{"compound": "tetragonal EuSe2", "space_group": "P4/nmm, tetragonal", "method": "HSEsol", "calculated energy gap [eV]": 0.00}
{"compound": "rhombohedral Cd3Sn2SSe4", "space_group": "R3m, rhombohedral", "system": "in the unit cell of Cd3Zn2SSe4", "method": "HSE", "calculated energy gap [eV]": 0.36}
{"compound": "trigonal ordered HfPtS1.5Se2.5", "space_group": "P3m1, trigonal", "system": "P = 8 GPa", "method": "HSE12s", "calculated energy gap [eV]": 0.00}
{"compound": "spinel ZnTi2O4", "system": "(111) biaxial strain, ε_∥ = +2%, ε_⊥ = 0", "method": "PBEsol+DMFT", "calculated energy gap [eV]": 0.00}
{"compound": "ZrCd2Sb", "space_group": "I-4m2", "method": "HSEsol", "calculated energy gap [eV]": 0.00}
{"compound": "tetragonal TiMnPtZn", "space_group": "I-4m2, tetragonal", "method": "LDA", "calculated energy gap [eV]": 0.00}
{"compound": "rhombohedral Sc5CuSe6S2", "space_group": "R3m, rhombohedral", "system": "(0001) biaxial strain, ε_∥ = +1%, ε_⊥ = 0", "method": "HSE", "calculated energy gap [eV]": 2.01}
{"compound": "rhombohedral Ag2HfCl6", "space_group": "R-3, rhombohedral", "method": "r2SCAN+D3(BJ)", "calculated energy gap [eV]": 3.44}
{"compound": "GaIn3P3As", "space_group": "Pm", "method": "HSE", "calculated energy gap [eV]": 1.07}
{"compound": "CH3F", "space_group": "P21/c", "method": "HISS+SOC", "calculated energy gap [eV]": 9.93}
{"compound": "Tl2GeSe3", "space_group": "P-1", "method": "B3PW91", "calculated energy gap [eV]": 1.87, "measured": "band gap = 1.7 eV (triclinic)"}
{"compound": "rhombohedral PtNi2Ge4", "space_group": "R-3m, rhombohedral", "system": "(0001) biaxial strain, ε_∥ = +2.4%, ε_⊥ = 0", "method": "HSE", "calculated energy gap [eV]": 0.00}
{"compound": "orthorhombic VCu2", "space_group": "Immm, orthorhombic", "method": "BEEF-vdW", "calculated energy gap [eV]": 0.00}
{"compound": "cubic ZnAg", "space_group": "Fd-3m, cubic", "method": "BLYP", "calculated energy gap [eV]": 0.00, "measured": "ZnAg (phase not stated): band gap = 0 eV (metallic, no gap)"}
{"compound": "monoclinic ordered PtSn0.5Ge0.5Se", "space_group": "P2_1, monoclinic", "system": "biaxially strained by -3% in the (001) plane", "method": "HSE", "calculated energy gap [eV]": 0.82}
{"compound": "trigonal Sc2TiN3", "space_group": "P-3m1, trigonal", "system": "in the unit cell of Sc2HfN3", "method": "HSE", "calculated energy gap [eV]": 0.00}
{"compound": "FeZn13", "space_group": "C2/m", "system": "+2.4% biaxial strain in the (001) plane, other dimensions held", "method": "HSE", "calculated energy gap [eV]": 0.00}
{"compound": "monoclinic Ag3CrF7", "space_group": "Cm, monoclinic", "system": "in the unit cell of Ag3TiF7", "method": "HSE", "remark": "doubtful", "calculated energy gap [eV]": 1.19}
{"compound": "Hf2Ge", "space_group": "I4/mcm", "system": "+0.5% uniaxial strain along [001]", "method": "HSE", "calculated energy gap [eV]": 0.00, "measured": "unstrained Hf2Ge (I4/mcm): band gap = 0 eV (metallic, no gap)"}
{"compound": "tetragonal ZrNbGa", "space_group": "I4/mmm, tetragonal", "system": "+2% uniaxial strain parallel to [110]", "method": "r²SCAN", "calculated energy gap [eV]": 0.00}
{"compound": "tetragonal La5CoSn", "space_group": "P4/mmm, tetragonal", "system": "biaxially strained by -3.6% in the (001) plane", "method": "PBEsol+DMFT", "calculated energy gap [eV]": 0.00}
{"compound": "monoclinic C28H20N2O4", "space_group": "C2/c, monoclinic", "method": "HSE06+D3(BJ)", "calculated energy gap [eV]": 1.73}
{"compound": "trigonal LuAgMo2O8", "space_group": "P-3m1, trigonal", "method": "HSE", "calculated energy gap [eV]": 5.06, "measured": "LuAgMo2O8 (scheelite-type, I41/a): band gap = 3.08 eV"}
{"compound": "tetragonal CuBeSe2", "space_group": "I-42d, tetragonal", "system": "+0.5% uniaxial strain parallel to [110]", "method": "HSE", "calculated energy gap [eV]": 0.00}